First-principles data

Within r²SCAN, K2NiP2 (Cmcm) is found to have a volume per atom of 23.0 Å³/atom. Experiment gives it a volume of 24.76 Å³/atom (diffraction).
Within PBE, ZrGeO4 (I41/amd) is found to have a volume per atom of 12.1 Å³/atom. Measurements on ZrGeO4 (I41/a) find a volume of 10.41 Å³/atom (diffraction).
Within r²SCAN, Mn6FeIr3 (I41md) is found to have a volume per atom of 13.6 Å³/atom.
Tl<sub>2</sub>AgAlF<sub>6</sub> (Fm-3m) was studied in r²SCAN, where its volume per atom equals 15.3 Å³/atom.
Within r²SCAN, Ba2IrNbO6 (Fm-3m) is found to have a volume per atom of 13.3 Å³/atom.
Within r²SCAN, Na3LiBe2F8 (P-3m1) is found to have a volume per atom of 10.5 Å³/atom.
boron oxyfluoride (BOF) (P2<sub>1</sub>) was studied in r2SCAN+rVV10, where its volume per atom equals 11.1 Å³/atom.
Within r²SCAN, BrIMn2O (I4mm) is found to have a volume per atom of 24.0 Å³/atom.
Within PBE, CsHgBi (P3<sub>1</sub>21) is found to have a volume per atom of 51.3 Å³/atom.
KVBr<sub>3</sub> (Pnma) was studied in r²SCAN, where its volume per atom equals 29.6 Å³/atom.
CsSb<sub>2</sub>F<sub>7</sub> (C2/c) was studied in r²SCAN, where its volume per atom equals 18.3 Å³/atom. As measured, it has a volume of 18.58 Å³/atom (diffraction).
Ho<sub>3</sub>RhAu<sub>2</sub>Cd<sub>3</sub> (P-62m) was studied in r²SCAN, where its volume per atom equals 21.6 Å³/atom.